Q: What does PBEsol0 give for In3GaP2As2 [Amm2]?
A: The theoretical energy gap is 1.4 eV.

Q: What does HSE06 hybrid DFT give for LiInGeS4 [I-4]?
A: The formation enthalpy is -0.8 eV/atom.

Q: What does PBEsol+DMFT give for Y3CoZn2 [P4/mmm] (at 2 GPa)?
A: The maximum long-time d-shell magnetic moment in the paramagnetic phase is 0.472 Bohr magnetons, the largest instantaneous d-electron local moment is 1.497 Bohr magnetons and the ratio of the quasiparticle effective mass to the band mass is 1.421.

Q: What does PBEsol+DMFT give for CoMoAs2 [P6_3/mmc]?
A: The maximum long-time d-shell magnetic moment in the paramagnetic phase is 0.111 Bohr magnetons, the largest instantaneous d-electron local moment is 1.756 Bohr magnetons and the ratio of the quasiparticle effective mass to the band mass is 1.218.

Q: What does vdW-DF-cx give for Co2Mo2Si3Ge [P4mm] (remark: doubtful: it includes the strain energy of another functional's geometry)?
A: The formation enthalpy is -0.2 eV/atom.

Task: estimate the rVV10 result for 6R-tantalum diselenide (+0.5% uniaxial strain along [11-20]).
Answer: volume per atom 23 Å³ per atom
In the lab, unstrained TaSe2 (P63/mmc) shows a volume of 21.67 Å³/atom (diffraction).

Q: What does SCAN give for Sr2Ca2Sb2Se [I4/mmm] (at 1 GPa)?
A: The theoretical energy gap is 1.0 eV.

Task: estimate the MACE-MPA-0 (machine-learned potential) result for Ca2TiSnPN3 [Pm].
Answer: formation enthalpy -0.8 eV/atom